DFT results

[PBEsol] CdO [Fm-3m]: cell volume per atom = 13.0 Å³/atom; vs experiment: volume 12.94 Å³/atom (diffraction)
[r2SCAN] NbIr [Pmma]: cell volume per atom = 16.0 Å³/atom; vs experiment: NbIr (P4/mmm): volume 15.68 Å³/atom (diffraction)
[MACE-MPA-0 (machine-learned potential)] InAlO3 [R3], -1% biaxial strain in the (0001) plane: cell volume per atom = 11.4 Å³/atom
[PBE] Bi₂FeAlO₆ [#123], under 3 GPa pressure: cell volume per atom = 11.0 Å³/atom
[PBE] Sc₄BN₅ [#12]: cell volume per atom = 10.6 Å³/atom
[PET-OMAD-S+D3(BJ) (machine-learned potential)] InGaSeTe [#160], -3% biaxial strain parallel to (0001): cell volume per atom = 26.4 Å³/atom
[EAM (force field)] WMo₂ [#69]: cell volume per atom = 15.8 Å³/atom
[PBE] AlNbO₄ [#4]: cell volume per atom = 11.8 Å³/atom
[PET-OMAD-S (machine-learned potential)] LiCu₄PAs₂ [#123], under 8 GPa pressure: cell volume per atom = 16.3 Å³/atom
[PBE] Mo₆Co₄Ni₂C [#227]: cell volume per atom = 12.3 Å³/atom
[PET-MAD-S 1.6 (machine-learned potential)] Ta₅TiC₆ [#65]: cell volume per atom = 11.0 Å³/atom
[r2SCAN+rVV10] Ag₂PdSn [#6], uniaxially strained by +1.6% along [100]: cell volume per atom = 17.6 Å³/atom
[PBEsol] In₂GaAlP₄ [#8]: cell volume per atom = 22.7 Å³/atom
[PBE] ordered Cd₀.₅Zn₀.₅S [#156], uniaxially strained by +2% along [112̄0]: cell volume per atom = 23.2 Å³/atom
[LDA] Sn₂PtS₄Se₂ [#164]: cell volume per atom = 20.7 Å³/atom
[MACE-MPA-0 (machine-learned potential)] AlN [P63/mmc]: cell volume per atom = 8.4 Å³/atom; vs experiment: AlN (P63mc): volume 10.43 Å³/atom (diffraction)